Formula	Symmetry	System	experimental value	Method	Cell volume per atom [Å3/atom]
H$_5$K$_3$Zn	I4/mcm	-	volume 17.83 Å³/atom (diffraction)	DFT-r2SCAN	17.2
C$_2$ScZr$_3$	P-3m1	-	-	DFT-r2SCAN	17.4
Al$_4$Ga$_2$O$_9$	C2/c	-	-	DFT-HSE06	8.8
Ga$_3$Ta	P6/mmm	-	Ga3Ta (I4/mmm): volume 16.05 Å³/atom (diffraction)	DFT-r2SCAN	15.9
Ca2GaPN4	I-4	-	-	DFT-HSE06	12.4
MoN$_4$Zn$_3$	Pnma	-	MoN4Zn3 (Pmn21): volume 12.33 Å³/atom (295 K, diffraction)	DFT-HSE06	12.6
Cr$_2$O$_8$RbSc	Pnma	-	-	DFT-r2SCAN	15.4
Zr3TiC4	C2/m	-	-	DFT-r2SCAN	12.4
LiSc3Zn4	I41/amd	no spin	-	DFT-r2SCAN	17.5
K$_4$O$_4$STe	Pmc2$_1$	-	-	DFT-HSE06	23.3
Hf2GeSi3	Pmmn	-	-	DFT-r2SCAN	16.6
Ba$_2$NdO$_6$Re	C2/m	-	-	DFT-r2SCAN	15.6
Ba$_2$Ga$_8$Ru$_3$	C2/m	-	-	DFT-r2SCAN	21.2
Br$_6$Na$_3$Sc	P2$_1$/c	-	Br6Na3Sc (P-31c): volume 29.78 Å³/atom (diffraction)	r2SCAN+rVV10	27.1
α-NaAlO2	R-3m	-	-	DFT-r2SCAN	9.4
B9C2N9	Pm	-	-	r2SCAN+rVV10	8.8